Calculated properties

## InCr4NiSe8 (indium chromium nickel selenide) in No. 216
PBEsol results
remark: doubtful
atomic volume: 20.2 Å³ per atom

## CrPS2 in No. 12
PBEsol+DMFT results
largest paramagnetic-state d-shell local moment at long times: 3.005 μ_B
maximum short-time (τ = 0) d-shell moment: 3.253 μ_B

## iron monoboride in No. 62, ↑↑↓↓
LDA results
net magnetic moment μ: 0.00 μ_B/atom
observed: FeB (Pnma): saturation moment per atom = 0.56 μB (extrapolated to 0 K)

## KYHfTiO6 in No. 216, with the lattice vectors of KLaHfTiO6
LDA results
computed smallest valence-to-conduction band gap at the same k-point: 2.162 eV

## MgBe3Se4 in P-43m, -1.5% biaxial strain in the (001) plane
B1WC results
computed smallest valence-to-conduction band gap at the same k-point: 3.439 eV
strain-induced change in total energy: 3.070 meV per atom
average in-plane stress (σxx + σyy)/2 (tensile > 0): -1.699 GPa

## Mg3ZnSTe3 in No. 160
PBEsol results
θD^el: 211.2 K

## TiNAt in No. 59, with the lattice vectors of HfNAt
PET-MAD-S 1.6+D3(BJ) (machine-learned potential) results
GH: 18.88 GPa
VRH Young's modulus: 38.97 GPa
ν_VRH: 0.032

## Pt-Ru compound PtRu8 in No. 139
PET-OMat-S (machine-learned potential) results
E_form: 0.07 eV per atom

## Ru-Co compound RuCo4 in No. 87
TASK results
net magnetic moment μ: 1.76 μ_B/atom

## NpP in Fm-3m
LDA results
atomic volume: 20.5 Å³ per atom

## C6Br4O6Ru2 in No. 12, under 8 GPa
rVV10 results
atomic volume: 15.3 Å³ per atom

## ScInTe3 (scandium indium telluride) in No. 36, under uniaxial strain of -4.5% in the [100] direction, other dimensions fixed
M08-HX results
computed energy gap: 3.33 eV

## rhombohedral lanthanum aluminium oxide, -1% biaxial strain parallel to (10-10)
PET-OMat-S (machine-learned potential) results
atomic volume: 11.0 Å³ per atom
observed: unstrained LaAlO3 (R-3c): volume = 10.85 Å³/atom (diffraction)

## Co-Ni compound CoNi3 in No. 129
PBEsol results
B0: 235 GPa

## Np-Ni-Pb compound NpNi2Pb2 in No. 139
PBEsol results
N(E) within ~0.4 eV of EF: 2.116 states/eV per atom
largest single-site spin moment (m_max): 3.971 μ_B

## Au-Zn-Ga compound Au2ZnGa3 in No. 132
PBEsol results
atomic volume: 18.5 Å³ per atom

## double perovskite strontium aluminum niobate, (111) plane strained biaxially by +2.25%, remaining dimensions unchanged
r²SCAN results
strain-induced change in total energy: 16.08 meV per atom
average in-plane stress (σxx + σyy)/2 (tensile > 0): 9.222 GPa

## TaV2MoO6 (tantalum vanadium molybdenum oxide) in No. 146
PBEsol results
remark: doubtful
atomic volume: 10.3 Å³ per atom

## C22H12Te4 in No. 2
rVV10 results
remark: doubtful: two programs disagree under rVV10
hole effective mass (harmonic mean over directions): 2.990 m0

## Hg2SnS2Te in No. 139, under 1.5 GPa
PBEsol results
atomic volume: 23.5 Å³ per atom

## Pt-Ni compound Pt5Ni2 in No. 139, ε_[110] = +1.5%, uniaxial
r²SCAN results
net magnetic moment μ: 0.46 μ_B/atom

## manganese disulphide in No. 164
LDA results
N(E) within ~0.2 eV of EF: 0.753 states/eV per atom
mean Fermi speed: 3.137 10⁵ m/s
spin polarization P close to the Fermi level: -25.39 %
largest single-site spin moment (m_max): 2.191 μ_B
magnetocrystalline anisotropy per atom (positive favours an easy axis over an easy plane): -0.085 meV per atom
magnetocrystalline anisotropy energy density (positive for an easy axis): -0.911 MJ/m³
observed: MnS2 (Pa-3): ordered moment = 5 μB (for Mn, 4.2 K)

## MgTeMoO6 in No. 18, +3% biaxial strain parallel to (001)
rev-vdW-DF2 results
atomic volume: 13.8 Å³ per atom
observed: unstrained MgTeMoO6 (P21212): volume = 13.12 Å³/atom (296 K, diffraction)

## Ti2Ir3CuSi4 (titanium iridium copper silicide) in No. 115
PET-OMat-S (machine-learned potential) results
E_form: -0.61 eV per atom

## BaAuSn3 in I4mm
PBEsol results
atomic volume: 27.7 Å³ per atom
observed: volume = 27.75 Å³/atom (293 K, diffraction)

## YZrFeGe2 (yttrium zirconium iron germanide) in No. 12
HSE06 results
computed energy gap: 0.00 eV

## Sr2Ca2Sb2Se in No. 139, with the lattice vectors of Sr2Ca2Sb2S
PBEsol0 results
computed energy gap: 1.92 eV

## C8H6I4 in P-1, at 6 GPa
r2SCAN+D3(BJ) results
atomic volume: 13.2 Å³ per atom

## 15R-SiC in R3m
LDA results
conduction-band effective mass: 0.35 m0
observed: electron mass = 1 m_e (15R)

## Ru-Mo-Ni compound Ru3Mo3Ni2 in No. 99
PBEsol results
B0: 279 GPa

## Pb2Bi2S3Po2 in No. 164
HSE06 results
computed energy gap: 0.62 eV

## K2BrI in No. 123
WC+SOC results
computed smallest valence-to-conduction band gap at the same k-point: 3.789 eV